Calculated properties

- ordered Sn0.5Si0.5C in #160: GGA-PBE lowest q = 0 optical phonon frequency ν_opt (minus sign if imaginary) 168.7 cm⁻¹
- AgCu2AuSn2 intermetallic in #107, (100) surface plane, film thickness 8.2 Å: PBE+D3(BJ) WF 4.39 eV
- Li3AlGa2S3Se3(010) surface in #8, film thickness 16.5 Å: GGA-PBEsol calculated minimum direct band gap 1.218 eV
- Sn2Si4C5Ge in Pm, neutral Li interstitial, 24-atom cell, from the pure elements: r²SCAN formation energy E_f -0.21 eV
- PbBrI in #160, two-dimensional crystal, 2-layer stack: vdW-DF-cx (remark: doubtful) electron affinity (EA) 3.92 eV
- ordered Ga0.5Al0.5As in #26: GW (G0W0 from PBE) calculated band gap 1.74 eV
- ordered Pt2Ge0.5Si0.5(010) surface in #12, film thickness 4.0 Å: GGA-PBEsol WF 5.19 eV
- TiMo2 intermetallic in #69, Zr at the Ti position, x_Zr = 8.33%: GGA-PBEsol electronic DOS in a window of about ±0.4 eV centered on the Fermi energy 0.963 states/eV per atom
- ordered AlP0.8As0.2 in #8, neutral P vacancy (site 1 of 2), calculated in a cell of 30 atoms: PBE+D3 total spin magnetic moment of the cell 1 μ_B, maximum site-projected spin moment 0.182 μ_B
- RuCuAl intermetallic in #216, Ga at the Al position, on 1 of 8 sublattice sites: r²SCAN energy of substitution 0.33 eV
- ordered Sb2Se1.5Te1.5 in #2, Bi at the Se position (3-fold site), on 1 of 9 sublattice sites: GGA-PBE lattice parameter a 4.214 Å, b-axis lattice constant 7.282 Å, unit-cell parameter c 10.76 Å, average distance from the dopant site to its 3 nearest neighbors 3.041 Å, change in cell volume per atom 0.258 %
- SnSi2Ge3(11-20) surface in #156, 6.1-Å-thick slab passivated with hydrogen: GGA-PBE electron affinity (EA) 3.22 eV
- rucklidgeite (PbBi2Te4) in R-3m, sheet, 1 layer: r2SCAN+rVV10 average nearest-neighbor distance ⟨d_NN⟩ 3.124 Å, thickness excluding van der Waals radii 11.34 Å, lattice parameter a 4.423 Å
- Al2TaNbO8 (aluminum tantalum niobium oxide) in #8: r²SCAN cell volume per atom 11.9 Å^3/atom
- cuprous oxide(111) surface in #224, film thickness 7.3 Å: GGA-PBEsol VBM depth below vacuum 4.89 eV [observed: ionisation energy 5.78 eV ((111) face, 90 K, 6 eV laser photoemission)]
- Cd2Zn3Se4Te(100) surface in #44, film thickness 6.3 Å: LAK electron affinity (EA) 3.78 eV